Experiment gives ZrIr3 (Pm-3m) a volume of 15.29 Å³/atom (diffraction). When ZrIr3 in P63/mmc is calculated with GGA-PBEsol, the atomic volume is 15 A^3/atom.

We ran PET-OMat-S (machine-learned potential) on NiZn₃ in P4/mmm and found that its atomic volume is 13 A^3/atom.

When cubic perovskite CsCaF3 in Pm-3m is calculated with r²SCAN, the atomic volume is 18 A^3/atom.

Experiment gives unstrained AlAs (F-43m) a volume of 22.67 Å³/atom (diffraction). We ran PBE+D3 on zinc-blende AlAs in F-43m (+1.6% uniaxial strain along [001]) and found that its atomic volume is 23 A^3/atom.

When discandium carbide in P3̄m1 is calculated with SevenNet-0 (machine-learned potential), the atomic volume is 18 A^3/atom.

When PbS (Fm-3m) is measured, the volume is 26.06 Å³/atom (250 K, diffraction). When galena (PbS) in Fm-3m is calculated with WC, the atomic volume is 26 A^3/atom.

We ran DFT-LDA on chalcopyrite lithium indium ditelluride in I4̄2d and found that its atomic volume is 31 A^3/atom.

When niobium monoselenide in Pm3̄m is calculated with GGA-PBEsol, the atomic volume is 21 A^3/atom.

When ZrTi2B6 in R-3m is calculated with PET-OMAD-S (machine-learned potential), the atomic volume is 9 A^3/atom.

We ran GGA-PBEsol on NaZnGe in P4/nmm and found that its atomic volume is 20 A^3/atom.

When BeTe in F-43m is calculated with GGA-PBE, the atomic volume is 23 A^3/atom.

When zinc silicon nitride in R3m (+1.5% equibiaxial strain in (0001)) is calculated with PBE+D3(BJ), the atomic volume is 11 A^3/atom.